DFT results

Compound & Symmetry & System & Method & Remark & Result & observed \\
\hline
Pt$_3$Co$_3$Fe$_2$ & No. 166 & - & EAM (force field) & - & min. optical phonon freq. at Γ (imag. as negative) 84.03 cm^-1 & - \\
Pt$_3$Se$_4$S$_2$ & No. 146 & ε$_{biax}$ = -1% in the (0001) plane & PBE+D3(BJ) & - & unit cell dimension a 6.357 Å; unit-cell parameter c 14.57 Å; crystallographic density D$_x$ 9.434 g cm⁻³; average nearest-neighbour interatomic distance 2.455 Å; shortest Pt–neighbor distance in the first coordination shell 2.418 Å; longest Pt–X distance (X = first-shell neighbor) 2.518 Å & - \\
MnCdSe$_2$ & No. 6 & biaxially strained by +3% in the (100) plane, cell otherwise fixed & DFT-PBEsol & - & electron effective mass 0.13 m_e & - \\
LiYS$_2$O$_8$ & No. 38 & - & MACE-MPA-0 (machine-learned potential) & - & ΔH$_f$ -2.20 eV per atom & - \\
8H-silicon carbide & No. 186 & uniaxially strained by -1.5% along [0001] & DFT (r2SCAN) & - & unit cell dimension a 3.083 Å; unit-cell parameter c 19.84 Å; crystallographic density D$_x$ 3.262 g cm⁻³; average nearest-neighbour interatomic distance 1.869 Å; shortest C–neighbor distance in the first coordination shell 1.867 Å; longest C–X distance (X = first-shell neighbor) 1.883 Å & unstrained SiC (8H, P63mc): a = 3.079, c = 20.147 Å (300 K); unstrained SiC (hexagonal, P63mc): density 3.21 g/cm³ (293 K) \\
L12 Ni$_3$Pt & - & - & DFT (LDA) & - & density of states N(E) averaged over approximately E$_F$ ± 0.2 eV 1.760 states/eV per atom; spin polarization ratio near the Fermi energy -61.91 %; largest local magnetic moment (spin contribution) 0.665 Bohr magnetons & - \\
Ni$_3$PtFe$_2$Mn$_2$ & No. 38 & ε = +1% along [100], all other strain components zero & WC & - & net spin moment 1.79 Bohr magnetons per atom & - \\
lithium hexafluorostannate & No. 162 & uniaxially strained by -0.5% along [11$\bar{2}$0] & PW91 & - & atomic volume 11.5 Å3/atom & - \\
MoWTe$_4$ & - & 2D form, uniaxial Δa/a$_0$ = -1%, with a the shortest lattice vector & DFT (r2SCAN) & - & work function φ 4.59 eV & - \\
VS$_2$O$_6$ & No. 14 & - & DFT (r2SCAN) & - & largest local magnetic moment (spin contribution) 1.060 Bohr magnetons & - \\
PbCs$_2$GeI$_6$ & No. 123 & at 6 gigapascals & hybrid DFT (HSE06) & - & computed E$_g$^dir 0.460 eV & - \\
Sn$_2$SrCaO$_6$ & No. 123 & - & MS2 & - & atomic volume 13.2 Å3/atom & - \\
quartz (silica) & No. 154 & uniaxially strained by +3% along [1$\bar{1}$00] & rigid-ion Morse (force field) & - & strain energy 2.633 meV per atom; uniaxial stress (+ tensile, − compressive) 2.217 GPa & - \\
Ca2Ti2MnO8 & C2/m & +1% biaxial strain in the (001) plane & DFT-PBEsol & - & longest Ti–X distance (X = first-shell neighbor) 2.094 Å; lattice strain perpendicular to the (001) planes -0.989 % & - \\
MnKCsF$_5$ & No. 12 & - & DFT (r2SCAN) & - & largest local magnetic moment (spin contribution) 3.760 Bohr magnetons & - \\
SnSi$_3$ & No. 160 & - & r²SCAN+rVV10 & doubtful: it includes the strain energy of another functional's geometry & ΔH$_f$ 0.14 eV per atom & - \\
FeCo & No. 12 & - & DFT (LDA) & doubtful: it includes the strain energy of another functional's geometry & energy relative to the P21/m ordering -11.24 meV per atom & - \\
Sc$_3$InO$_6$ & No. 148 & - & r²SCAN+D3(BJ)-ATM & - & ΔH$_f$ -3.36 eV per atom & - \\
Sr2HfZrO6 & P21/c & +1.6% biaxial strain in the (001) plane & DFT (r2SCAN) & doubtful & directionally averaged hole effective mass (harmonic mean) 5.999 m_e & - \\
Cu6GaBi & P-6m2 & -0.5% biaxial strain in the (0001) plane & PET-OMat-S (machine-learned potential) & - & atomic volume 14.4 Å3/atom & - \\
phosphorus pentafluoride & No. 87 & - & PET-OMat-S+D3(BJ) (machine-learned potential) & - & bulk modulus B 21 GPa & - \\
Zr2N2S & P63/mmc & -3% uniaxial strain along [1-100] & DFT (LDA) & - & unit cell dimension a 3.505 Å; unit-cell parameter c 12.70 Å; crystallographic density D$_x$ 5.830 g cm⁻³; average nearest-neighbour interatomic distance 2.211 Å; shortest Zr–neighbor distance in the first coordination shell 2.082 Å; longest Zr–X distance (X = first-shell neighbor) 2.173 Å & unstrained Zr2N2S (P63/mmc): a = 3.611, c = 12.818 Å (diffraction) \\
CoRh & No. 187 & ε$_{biax}$ = +1% in the (0001) plane & DFT-PBE & - & computed bandgap energy 0.00 eV & - \\
SnMn$_2$Cr & No. 225 & same cell size and shape as WMn$_2$Sn & revPBE & doubtful: the cells may be in different spin or electronic states, so their differences needn't come from the stated change & density of states N(E) averaged over approximately E$_F$ ± 0.2 eV 1.798 states/eV per atom; average Fermi velocity 1.720 10⁵ m/s; spin polarization ratio near the Fermi energy -35.50 %; largest local magnetic moment (spin contribution) 2.690 Bohr magnetons & - \\
AgInSe & No. 123 & at 15 gigapascals & WC & - & density of states N(E) averaged over approximately E$_F$ ± 0.2 eV 0.320 states/eV per atom; average Fermi velocity 8.474 10⁵ m/s & - \\
copper indium telluride & No. 12 & ε$_{biax}$ = +1% in the (100) plane & LDA (VWN) & - & density of states N(E) averaged over approximately E$_F$ ± 0.2 eV 0.665 states/eV per atom; average Fermi velocity 5.751 10⁵ m/s & - \\
TiZrBa$_2$O$_6$ & No. 225 & uniaxially strained by +1% along [110] & PET-OMat-S+D3(BJ) (machine-learned potential) & - & atomic volume 13.9 Å3/atom & - \\
trigonal GST & - & - & DFT (r2SCAN) & - & computed bandgap energy 0.37 eV & optical gap 0.5 eV (hexagonal) \\
Ni$_5$Fe$_2$ & No. 12 & ε$_{biax}$ = +3% in the (001) plane & DFT-PBEsol & - & atomic volume 10.9 Å3/atom & - \\
Ge$_8$SSe$_3$Te$_4$ & No. 6 & uniaxially strained by +2.4% along [010] & DFT (LDA) & - & directionally averaged hole effective mass (harmonic mean) 0.325 m_e & - \\
ZnCd$_2$MgTe$_4$ & No. 8 & - & PBE0 & - & computed E$_g$^dir 2.579 eV & - \\
L10 FeNi & - & - & DFT-PBEsol & - & net spin moment 1.65 Bohr magnetons per atom & FeNi (alloy, Fm-3m): saturation moment per atom 1.64 μB (magnetic induction) \\